Calculations on tetragonal Pt<sub>9</sub>MnZr<sub>2</sub> (P4/mmm, tetragonal) with WC yield a net magnetic moment μ of 0.4 Bohr magnetons per atom.
With BEEF-vdW, we obtain for orthorhombic Pd<sub>7</sub>Fe<sub>2</sub> (Fmmm, orthorhombic) (spins ferromagnetic) a net magnetic moment μ of 0.9 Bohr magnetons per atom.
With PBEsol+U, we obtain for tetragonal MnRb<sub>3</sub>O<sub>4</sub> (I-42m, tetragonal) (at 1 GPa) a net magnetic moment μ of 0.2 Bohr magnetons per atom.
Calculations on BaCo2H6 (P6/mmm) with HSE12 yield a net magnetic moment μ of 0.3 Bohr magnetons per atom.
With DFT-LDA, we obtain for orthorhombic PtNO<sub>2</sub>F<sub>6</sub> (Cmmm, orthorhombic) a net magnetic moment μ of 0.1 Bohr magnetons per atom.
Calculations on rhombohedral Ag<sub>4</sub>Ni<sub>3</sub>Mo (R3m, rhombohedral) with N12 yield a net magnetic moment μ of 0.1 Bohr magnetons per atom.
Calculations on tetragonal GaFeMn<sub>2</sub> (P4/mmm, tetragonal) with WC yield a net magnetic moment μ of 1.4 Bohr magnetons per atom. Experiment gives GaFeMn2 (tetragonal Heusler (D0_22-type), I4/mmm) a saturation moment per atom of 0.1775 μB (5 K, magnetometry).
With DFT-LDA, we obtain for tetragonal Pt<sub>3</sub>Fe (I4/mmm, tetragonal) (-0.75% biaxial strain in the (001) plane) a net magnetic moment μ of 0.9 Bohr magnetons per atom. Measurements on unstrained Pt3Fe (disordered, Fm-3m) find a saturation moment per atom of 1 μB (disordered by plastic deformation, 24.9 at.% Fe).
Calculations on monoclinic GaFeInF<sub>6</sub> (C2, monoclinic) (spins 90° spiral) with r2SCAN meta-GGA yield a net magnetic moment μ of 0.0 Bohr magnetons per atom.
Calculations on trigonal Rh<sub>2</sub>CaO<sub>6</sub> (P-31m, trigonal) with PBEsol+SOC yield a net magnetic moment μ of 0.2 Bohr magnetons per atom.
With PBEsol+SOC, we obtain for orthorhombic Mn<sub>2</sub>Hf<sub>2</sub>N (Cmmm, orthorhombic) a net magnetic moment μ of 0.8 Bohr magnetons per atom.
With r2SCAN meta-GGA, we obtain for monoclinic Bi<sub>2</sub>CuO<sub>6</sub> (C2, monoclinic) a net magnetic moment μ of 0.1 Bohr magnetons per atom.
With HSE06+D3(BJ), we obtain for rhombohedral MnF<sub>6</sub> (R-3, rhombohedral) a net magnetic moment μ of 0.1 Bohr magnetons per atom.
With vdW-DF2, we obtain for trigonal V<sub>3</sub>Si<sub>5</sub>C<sub>8</sub> (P3m1, trigonal) (remark: doubtful: the cells may be in different spin or electronic states, so their differences needn't come from the stated change) a net magnetic moment μ of 0.1 Bohr magnetons per atom.
With BEEF-vdW, we obtain for monoclinic VYOSe<sub>2</sub> (C2/m, monoclinic) (spins alternating (001) planes) a net magnetic moment μ of 0.0 Bohr magnetons per atom.
Calculations on trigonal IrRbAsO<sub>6</sub> (P312, trigonal) with SCAN yield a net magnetic moment μ of 0.3 Bohr magnetons per atom.
Calculations on tetragonal Hg<sub>5</sub>Cu<sub>4</sub>Mn (P4/mmm, tetragonal) (+2.4% biaxial strain in the (001) plane, other dimensions held) with vdW-DF2 yield a net magnetic moment μ of 0.4 Bohr magnetons per atom.
With DFT (PBEsol), we obtain for tetragonal Ga<sub>2</sub>ZnCo<sub>9</sub> (P4/mmm, tetragonal) (at 4 GPa) a net magnetic moment μ of 1.0 Bohr magnetons per atom.
Calculations on orthorhombic AlCo<sub>3</sub>Pt (Imm2, orthorhombic) (on the lattice of PtCu3Al) with DFT (PBEsol) yield a net magnetic moment μ of 0.9 Bohr magnetons per atom.
With DFT-LDA, we obtain for hexagonal Co<sub>2</sub>Pt<sub>3</sub>Mo (P-6m2, hexagonal) a net magnetic moment μ of 0.7 Bohr magnetons per atom.
Calculations on MnRu2PdCo2 (P4mm) with DFT (PBEsol) (remark: not the ground state) yield a net magnetic moment μ of 0.7 Bohr magnetons per atom.
With DFT (PBEsol), we obtain for rhombohedral GaCr<sub>2</sub>N (R3m, rhombohedral) (spins alternating (11-20) planes) a net magnetic moment μ of 0.0 Bohr magnetons per atom.
With HSE06 hybrid DFT, we obtain for cubic NpCs<sub>2</sub>I<sub>6</sub> (Fm-3m, cubic) a net magnetic moment μ of 0.3 Bohr magnetons per atom.
With DFT (PBEsol), we obtain for NaFe2Sb2 (I4/mmm) a net magnetic moment μ of 0.8 Bohr magnetons per atom.